Computed values

compound & symmetry & method & remark & energy of formation [eV per atom] & observed \\
\hline
K2Hg3Sn2S8 & Aea2 & BEEF-vdW & - & -0.52 & - \\
Ag4V2O7 & Pbca & r2SCAN+rVV10 & - & -1.49 & - \\
B2 RuAl & Pm-3m, No. 221 & BLYP & - & -0.67 & formation enthalpy -124.1 kJ/mol (powder, direct synthesis calorimetry) \\
tetragonal NiTa$_2$O$_6$ & P4$_2$/mnm, No. 136 & PBE+U & - & -2.78 & - \\
monoclinic Zn$_2$MoO$_4$(TeO$_3$) & P2$_1$, No. 4 & revPBE+D3 & D3 may have made this false & -1.45 & - \\
wurtzite GaN & P63mc & OFR2 & - & -0.61 & formation enthalpy -100 kJ/mol \\
orthorhombic SrHfO$_3$ & Pnma, No. 62 & PBE0 & - & -3.48 & formation enthalpy -426.26 kcal/mol (298 K) \\
cubic SiAs$_2$ & - & r2SCAN-L & - & 0.08 & SiAs2 (Pbam): formation enthalpy -11.1 kJ/mol (298 K, direct synthesis drop calorimetry) \\
CaC2-type LuC$_2$ & - & r2SCAN & - & -0.30 & formation enthalpy -117 kJ/mol (298 K) \\
cubic Na$_2$WO$_4$ & - & SCAN & - & -2.35 & formation enthalpy -2.29 eV/atom (298 K) \\
tetragonal Cr$_5$B$_3$ & I4/mcm, No. 140 & vdW-DF2 & - & -0.27 & formation enthalpy -248.9 kJ/mol (tetragonal, 298 K) \\
orthorhombic FeOCl & Pmmn, No. 59 & LAK & - & -1.60 & formation enthalpy -407.1 kJ/mol (298 K) \\